Calculated properties

When rhombohedral Al₂InO₆Sc (#146) (-2% biaxial strain in the (11-20) plane) is calculated with PBEsol, the half-trace of the in-plane stress tensor (compression negative) is -6.825 GPa.

We ran GW (G0W0 from PBE) on 4H-SiC (P63mc) (at 12 GPa, started as P63mc (form 1)) and found that its calculated E_g^dir is 4.381 eV. In experiments on SiC (cubic, F-43m) at ambient pressure, the smallest direct gap is 6.0 eV (300 K).

When rhombohedral SSeSn₂ (#166) is calculated with PBEsol, the mean atomic volume is 24.9 Å³ per atom.

When monoclinic Hg₅S₆Zn (#6) is calculated with r2SCAN (remark: doubtful: it includes the strain energy of another functional's geometry), the E_f is -0.34 eV atom⁻¹.

When orthorhombic B₂CoFeNi₂ (#42) is calculated with PET-OMat-S (machine-learned potential), the mean atomic volume is 8.8 Å³ per atom.

We ran MACE-MPA-0 (machine-learned potential) on hexagonal N₂O₂Sc₂Ti (#187) and found that its mean atomic volume is 11.9 Å³ per atom.

When a two-dimensional crystal of SSe₂TeZr₂ is calculated with optB86b-vdW (remark: doubtful), the electron work function is 5.28 eV.

We ran PBEsol on Hg2BiBr (P3m1) and found that its mean density of states in a window of roughly ±0.2 eV centred on E_F is 0.410 states/eV per atom and its average Fermi velocity is 6.063 10⁵ m/s.

When SrPbTi2O6 (I4mm) (-2.25% uniaxial strain along [001], other dimensions held) is calculated with MACE-MPA-0 (machine-learned potential), the strain energy is 2.070 meV per atom and the axial stress under uniaxial loading (tensile positive) is -2.611 GPa.

We ran AM05 on cubic AuCa₂N (#225) and found that its calculated electronic band gap is 0.25 eV.

We ran PBEsol on cubic Ca₃F₈Sr (#221) (+2% uniaxial strain along [111]) and found that its lattice constant a is 5.529 Å, its ρ is 3.537 g cm⁻³, its average nearest-neighbour interatomic distance is 2.369 Å, its smallest first-neighbour distance of fluorine is 2.361 Å, its longest F–neighbour distance in the first coordination sphere is 2.842 Å and its mean ε_trans is -0.642 %.

We ran r2SCAN+rVV10 on AlGaP2 (P3m1) and found that its E_f is -0.61 eV atom⁻¹.

We ran MACE-MPA-0+D3(BJ) (machine-learned potential) on rhombohedral KNbSe₃ (#160) (remark: without LO-TO splitting) and found that its highest Γ-point phonon frequency is 220 cm^-1.

When ε-Cu₃Sn (#59) (-2% uniaxial strain along [001]) is calculated with BLYP, the calculated electronic band gap is 0.00 eV. Experimentally, unstrained Cu3Sn (phase not stated) has a band gap of 0 eV (a metal, no gap).

When cubic Ge₅N₈Si (#216) (+1.5% uniaxial strain along [001]) is calculated with PET-MAD-S 1.6 (machine-learned potential), the strain energy is 2.079 meV per atom and the axial stress under uniaxial loading (tensile positive) is 4.601 GPa.

We ran PBE0@PBE on GaAlO3 (Cm) (+1% biaxial strain in the (100) plane) and found that its calculated electronic band gap is 5.63 eV. In the lab, GaAlO3 (alloy, R-3c) shows a band gap of 6.45 eV (film, XPS energy-loss onset).

We ran PBE on tetragonal AlNi₂O₄ (#141) (remark: not the ground state) and found that its maximum spin magnetic moment on a single atom is 1.232 μB.

We ran SCAN on cubic AlHO₂ (#205) (+2.4% uniaxial strain along [001], other dimensions held) and found that its conduction-band effective mass is 0.37 m0.

When CoAuSn8 (C222) (-2% uniaxial strain along [100]) is calculated with PBE, the mean density of states in a window of roughly ±0.2 eV centred on E_F is 0.441 states/eV per atom, the strain energy is 2.717 meV per atom and the axial stress under uniaxial loading (tensile positive) is -1.748 GPa.

We ran GW (G0W0 from PBE) on trigonal AlBN₂ (#156) (at 5 GPa) and found that its calculated E_g^dir is 6.515 eV.

When rhombohedral AlIn₅N₆ (#146) is calculated with LDA (remark: doubtful: the gap is so narrow that the bands may be inverted), the conduction-band effective mass is 0.04 m0.

When tetragonal sodium rhenate(VII) (#88) (+2.4% biaxial strain in the (001) plane) is calculated with WC, the conduction-band effective mass is 3.48 m0.

When rhombohedral Si₃Sn₂ (#160) is calculated with PBE (remark: doubtful), the mean density of states in a window of roughly ±0.2 eV centred on E_F is 0.023 states/eV per atom.

We ran optB88-vdW on HfSiC2 (P3m1) (remark: doubtful) and found that its conduction-band effective mass is 0.64 m0.

We ran PBE on cristobalite-type boron orthophosphate (#82) (-1% uniaxial strain along [110]) and found that its lowest ω_opt(Γ) (< 0 if imaginary) is 218.9 cm^-1, its average high-frequency dielectric constant is 2.601 and its long-wavelength index of refraction (isotropic average) is 1.613. As measured, unstrained BPO4 (high-cristobalite type, I-4) has a refractive index of 1.597 (at 589 nm, mean index). As measured, unstrained BPO4 (tetragonal I-4) has an electronic permittivity of 2.7 (single crystal, in the basal plane, 300 K, FTIR reflectivity).

We ran r2SCAN on tetragonal aluminum orthoniobate (#115) (remark: doubtful) and found that its conduction-band effective mass is 0.77 m0.

We ran LDA on monoclinic aluminium antimonide (#8) (started as Cm) and found that its E_f is 0.07 eV atom⁻¹. In the lab, AlSb (cubic, F-43m) shows a formation enthalpy of -50.2 kJ/mol (298 K).

When rhombohedral Ni₄O₁₂Ti₃Tl (#148) is calculated with PBE+U, the maximum spin magnetic moment on a single atom is 1.770 μB.

We ran PET-OMat-S (machine-learned potential) on a two-dimensional crystal of HfSe₄Ti and found that its average two-dimensional elastic modulus E_2D is 59.86 N/m.

We ran PBE on δ′-niobium(III) nitride (at 5 GPa) and found that its in-plane ρ_0 × λ (⊥ c) is 25.06 10⁻¹⁶ Ω m² and its product of resistivity and electron mean free path along the c direction is 16.75 10⁻¹⁶ Ω m².

We ran PBEsol on orthorhombic CaO₆Sn₂Sr (#51) (Pmma order with 67% unlike pairs) (remark: doubtful: it includes the strain energy of another functional's geometry) and found that its energy difference ΔE with respect to the Imm2 ordered configuration is 4.595 meV per atom.

When tetragonal copper indium oxide (#99) (at 4 GPa) is calculated with PET-OMat-S (machine-learned potential), the mean atomic volume is 12.2 Å³ per atom. Measurements on CuInO2 (R-3m) at ambient pressure find a volume of 13.60 Å³/atom (diffraction).